Calculations on O4TaV (space group Cmmm) (+1.2% uniaxial strain parallel to [001]) with PET-OMat-S (machine-learned potential) yield an atomic volume of 11.6 Å³/atom.
With revPBE, we obtain for N3NbTaV (space group P3m1) (8 GPa) an average DOS within approximately ±0.4 eV of the Fermi level of 0.291 states/eV per atom.
Calculations on MoSSe (space group P3m1) with rev-vdW-DF2 yield a Voigt–Reuss–Hill shear modulus of 34.31 GPa, a Young's modulus E in the Hill approximation of 84.38 GPa, a second-order elastic constant C11 of 182.1 GPa, a second-order elastic constant C12 of 9.32 GPa, a second-order elastic constant C13 of 30.06 GPa and a second-order elastic constant C33 of 46.19 GPa.
Calculations on ordered Li2Si0.5Ge0.5O3 (space group Cm) (+2.4% uniaxial strain parallel to [001]) with HSE06@PBE yield a calculated VBM–CBM gap of 6.04 eV.
Experiment gives Ru (P63/mmc) a volume of 13.55 Å³/atom (diffraction). With DFT (PBE), we obtain for bcc ruthenium metal an atomic volume of 14.3 Å³/atom.
With DFT (PBEsol), we obtain for Ta2NbV3N6 (space group P-6) an atomic volume of 10.3 Å³/atom.
Calculations on Ag3Ni3Sn2 (space group Amm2) (-1% (001) biaxial strain) with DFT (PBEsol) yield a maximum first-shell Ni–neighbour separation r_max of 3.122 angstrom and a relative change in the (001) interplanar spacing of 1.588 %.
With MACE-MPA-0+D3(BJ) (machine-learned potential), we obtain for MgS2Sn (space group I4mm) an atomic volume of 20.9 Å³/atom.
In the lab, GaAs (F-43m) shows a microindentation hardness of 7.5 GPa, a longitudinal speed of sound of 5150 m/s, or 5.15 km/s, a transverse speed of sound of 3.35 km/s (300 K) and a Debye temperature of 360 K (effective value at 300 K). Calculations on ZB gallium(III) arsenide with DFT (PBE) yield a Vickers hardness H_V from an empirical formula of 5.989 GPa, an isotropic aggregate V_P of 4.795 km s⁻¹, a polycrystalline shear wave velocity of 2.815 km s⁻¹ and a Debye temperature (elastic) of 322.1 K.
Calculations on LaAlO3 (space group I4/mcm) with DFT (PBEsol) (remark: without LO-TO splitting) yield a highest-frequency Γ mode without LO–TO splitting of 756 cm^-1.
Calculations on CuO4Sn2Zn (space group P4mm) (8 GPa) with DFT (r2SCAN) yield an average DOS within approximately ±0.2 eV of the Fermi level of 0.200 states/eV per atom.
As measured, SnSe (Cmcm) has a formation enthalpy of -94.5 kJ/mol (β, 298 K). Calculations on beta-tin(II) selenide (space group Cmcm) with rev-vdW-DF2 yield a ΔE_f of -0.47 eV per atom.
Calculations on ordered Ta0.25Nb0.75C (space group Cmmm) with DFT (PBEsol) (remark: doubtful: it includes the strain energy of another functional's geometry) yield a ΔE_f of -0.65 eV per atom.
With DFT (PBE), we obtain for rock-salt tin monoarsenide (space group Fm-3m) (applied [110]–[001] shear of +1.2%) (remark: doubtful) an average DOS within approximately ±0.2 eV of the Fermi level of 0.348 states/eV per atom.
Calculations on Al3Ir (space group R-3m) (ε = -2.4% along [1-100], all other strain components zero) with DFT (r2SCAN) (remark: doubtful) yield a ⟨v_F⟩ of 6.877 10⁵ m/s.
With rigid-ion Morse (force field), we obtain for rutile germanium oxide (+1% uniaxial strain parallel to [100]) a strain energy E_s of 0.970 meV per atom and a σ (uniaxial, tension positive) of 3.302 GPa.
With PBE+U, we obtain for a nanosheet of niobium(IV) oxide (NbO2) an average DOS within approximately ±0.2 eV of the Fermi level of 0.771 states/eV per atom.
With GFN1-xTB (tight binding), we obtain for tungsten triselenide (WSe3) (space group Pm-3m) an atomic volume of 29.5 Å³/atom.
Calculations on InLi2Pd (space group F-43m) (-1% uniaxial strain parallel to [111]) with DFT (PBE) yield an a of 6.397 angstrom, a volumetric mass density of 5.965 g/cm3, a mean distance to the closest neighbouring atom of 2.741 angstrom, a shortest Pd–neighbor distance in the first coordination shell of 2.737 angstrom, a maximum first-shell Pd–neighbour separation r_max of 2.781 angstrom and an average strain perpendicular to the loading direction of 0.247 %.
With DFT (PBE), we obtain for GeHfS8Zr2 (space group P-4m2) a ΔE_f of -0.98 eV per atom.
Calculations on ordered In0.2Ga0.8Sb (space group I-4m2) with DFT (r2SCAN) yield an atomic volume of 30.1 Å³/atom.
Calculations on AgCu2Sn (space group F-43m) (at 4 GPa) with r2SCAN+rVV10 yield an average DOS within approximately ±0.2 eV of the Fermi level of 0.199 states/eV per atom and a ⟨v_F⟩ of 13.40 10⁵ m/s.
In experiments on Co3S2Sn2 (R-3m), the ordered moment is 0.33 μB (rhombohedral shandite, single crystal, for Co, 10 K, SQUID hysteresis loop). Calculations on shandite-type Co3S2Sn2 with LAK yield an average DOS within approximately ±0.2 eV of the Fermi level of 0.255 states/eV per atom, a spin polarisation of the electronic states near the Fermi level of 13.62 % and a largest local magnetic moment (spin contribution) of 1.141 μ_B.
With DFT (PBE), we obtain for rock-salt HfN (space group Fm-3m) an average DOS within approximately ±0.2 eV of the Fermi level of 0.311 states/eV per atom and a ⟨v_F⟩ of 10.71 10⁵ m/s.
With MACE-MPA-0 (machine-learned potential), we obtain for ordered Ge0.5Si0.5O2 (space group C2) (-2.4% (001) biaxial strain) an atomic volume of 15.8 Å³/atom.
With optB88-vdW, we obtain for N2O3Zr3 (space group Cmcm) an atomic volume of 14.6 Å³/atom.
With SevenNet-0 (machine-learned potential), we obtain for MoO8V3 (space group Cm) a bulk elastic modulus of 122 GPa.
Calculations on Cd2PtZn (space group P4/mmm) with DFT (r2SCAN) yield an average DOS within approximately ±0.2 eV of the Fermi level of 0.346 states/eV per atom and a ⟨v_F⟩ of 9.513 10⁵ m/s.
Calculations on Ca2CrO9V2 (space group P2_1) with PBE+U yield a magnetic moment per atom of 0.14 μ_B/atom.
With revTPSS, we obtain for Hg2PbS5Zn2 (space group Imm2) (fixed CdHg2Zn2S5 cell) a CBM effective mass of 0.41 m_e.
Calculations on GeSi5 (space group P3m1) (-2% (0001) biaxial strain) with DFT (PBE) yield an atomic volume of 20.3 Å³/atom.
With Stillinger-Weber (force field), we obtain for ordered Cd0.6Zn0.4S0.6Se0.4 (space group Cm) (applied [001]–[010] shear of +3.38%) a strain energy E_s of 2.578 meV per atom and a shearing stress of 1.030 GPa.